At the HSE06 level, wurtzite-derived Mg$_{2}$PN$_{3}$ shows a calculated minimum direct band gap of 5.78 eV.
According to HSE06, the cerium cobalt selenide Ce$_{2}$CoSe$_{4}$ (Pc, #7) has a calculated minimum direct band gap of 2.03 eV.
According to r2SCAN+rVV10, Cd$_{2}$Ga$_{3}$P$_{3}$Se$_{2}$ (Cmc2$_{1}$, #36) (spin polarisation off) has a calculated minimum direct band gap of 0.77 eV.
In experiments on MnO2 (P42/mnm), the band gap is 0.26 eV (powder). In experiments on MnO2 (pyrolusite, P42/mnm), the density is 5.234 g/cm³ (X-ray). According to HSE06, lambda-manganese dioxide has a calculated minimum direct band gap of 3.70 eV and a ρ of 4.49 g/cm³.
According to r2SCAN+rVV10, AlSn$_{2}$Se$_{5}$F (P2/m, #10) has a calculated minimum direct band gap of 0.79 eV.
According to r2SCAN, the copper vanadium oxide Cu$_{3}$VO$_{6}$ (C2/c, #15) has a calculated minimum direct band gap of 0.39 eV.
According to HSE06, the magnesium zinc selenide MgZn$_{2}$Se$_{3}$ (Imm2, #44) has a calculated minimum direct band gap of 2.77 eV.
According to HSE06, the sodium zinc oxide Na$_{2}$Zn$_{2}$O$_{3}$ (P4$_{1}$2$_{1}$2, #92) has a calculated minimum direct band gap of 2.96 eV.